DFT results

Crystal	Symmetry	Case	expt.	Method	Remark	Result
BCo$_6$Pb$_2$	Fm$\bar{3}$m, no. 225	-	-	r2SCAN	-	calculated band gap E$_g$ 0.00 eV
MgSc2Co	P4/mmm	Hf substituting for Sc, 1 in 16	-	PBEsol	-	substitution energy E$_{sub}$ 0.33 eV
LaYCu2O4	P-3m1	-	-	PBEsol	without LO-TO splitting	highest phonon wavenumber at q = 0 (without LO–TO splitting) 717 1/cm
Ni$_5$Si	P$\bar{6}$2m, no. 189	-	-	r2SCAN	-	DOS within ~0.2 eV of E$_F$ 1.202 states/eV per atom
Au2Ag6Sb	-	(010) film, about 13 Å thick (on the ordered crystal's own axes), with Mg for the outermost Ag	-	PBEsol	-	average nearest-neighbor distance ⟨d$_{NN}$⟩ 2.798 Å; geometric thickness (center to center of the outermost atoms) 11.73 Å; distance from a substituted site to the nearest host atom in the film 2.695 Å
AlCaFGeO$_4$	C2/c, no. 15	-	-	SevenNet-l3i5 (machine-learned potential)	-	bulk modulus 107 GPa
(110) Al$_5$CoNiRu$_3$ surface	P4mm, no. 99	8.3 Å film	-	LDA	doubtful: it includes the strain energy of another functional's geometry	surface energy 2.48 J m⁻²
InPtTh	P$\bar{6}$2m, no. 189	neutral thorium vacancy, 27-atom cell, from the pure elements	-	r2SCAN	-	defect formation enthalpy ΔH$_f$ 3.27 eV
AgCu$_5$Sn$_2$	Pmm2, no. 25	antimony dopant on a tin site (site 2 of 2), 12.5% Sb	-	BEEF-vdW	-	DOS within ~0.4 eV of E$_F$ 0.261 states/eV per atom
BiIn2Sb3Te9	P1	-	-	rVV10	-	lattice parameter a 4.401 Å; cell length b 10.49 Å; c-axis length 11.60 Å
monoclinic Ba$_2$BiO$_6$Ta	-	niobium dopant on a bismuth site, 1 in 4	Ba2BiO6Ta (R-3): band gap = 3.2 eV (film, 40 nm, optical absorption)	PBE0	doubtful	calculated largest spacing between adjacent energy levels near the Fermi level 2.010 eV
PuZn2	Fd-3m	-	-	HISS	-	DOS within ~0.4 eV of E$_F$ 0.897 states/eV per atom; spin polarisation near the Fermi level 59.63 %; largest atomic spin magnetic moment 5.069 Bohr magnetons
ordered Mg$_{0.25}$Zn$_{0.75}$O	Pmc2$_1$, no. 26	nitrogen dopant on an oxygen site (site 1 of 4), 12.5% N	-	BLYP	doubtful: the moment doesn't fit the electron count, so bands are partly filled on this k-mesh	net magnetic moment of the simulation cell (spin only) 0.750 Bohr magnetons; largest atomic spin magnetic moment 0.464 Bohr magnetons
AgIn$_2$Ni$_2$	-	slab model of the (0001) surface, about 10 Å thick (on the ordered crystal's own axes), with Al for the outermost In	-	HSEsol+SOC	-	DOS within ~0.2 eV of E$_F$ 0.416 states/eV per atom
Ge$_{13}$Sn	R3m, no. 160	-	-	PBEsol	doubtful: it relaxed to a cell whose proportions differ from the given one's by over 8%	calculated gap between the highest occupied and lowest unoccupied levels 0.000 eV
Al$_4$CoCuNi$_2$	P4mm, no. 99	neutral nickel vacancy (site 2 of 2), 32-atom cell	-	PBEsol	-	DOS within ~0.4 eV of E$_F$ 0.378 states/eV per atom; spin polarisation near the Fermi level 4.63 %; net magnetic moment of the simulation cell (spin only) 1.741 Bohr magnetons; largest atomic spin magnetic moment 0.466 Bohr magnetons
Pt$_2$Sb$_3$Sn	Pm, no. 6	-	-	HSE06	-	formation energy from the elements -0.60 eV per atom
(110) Co$_4$FeIr surface	Pmmm, no. 47	4.1 Å film	-	PBEsol	not the ground state	DOS within ~0.2 eV of E$_F$ 1.283 states/eV per atom; spin polarisation near the Fermi level -13.66 %; largest atomic spin magnetic moment 2.632 Bohr magnetons
(100) LuPb$_2$ surface	I4/mmm, no. 139	7.7 Å film	-	PBEsol	-	surface energy 0.89 J m⁻²
AuIr$_3$Si$_4$Y$_2$	C222, no. 21	-	-	HSE06	-	DOS within ~0.4 eV of E$_F$ 0.408 states/eV per atom
GeHfY	P4/nmm, no. 129	zirconium dopant on a hafnium site, 1 in 8	-	r2SCAN+SOC	-	substitution energy E$_{sub}$ -0.20 eV
Al$_3$Co$_2$	R$\bar{3}$m, no. 166	-	-	r2SCAN	-	lattice parameter a 2.724 Å; c-axis length 30.03 Å; theoretical density 5.131 g cm⁻³; average nearest-neighbor distance ⟨d$_{NN}$⟩ 2.458 Å; minimum interatomic distance 2.448 Å
Pd$_4$PtZr	F$\bar{4}$3m, no. 216	-	-	EAM (force field)	-	bulk modulus 201 GPa
MgV2O4	I41/amd	Au substituting for Mg, 1 in 4	-	r2SCAN+rVV10	not the ground state	DOS within ~0.4 eV of E$_F$ 0.446 states/eV per atom; spin polarisation near the Fermi level 99.91 %; net magnetic moment of the simulation cell (spin only) 15 Bohr magnetons; largest atomic spin magnetic moment 1.593 Bohr magnetons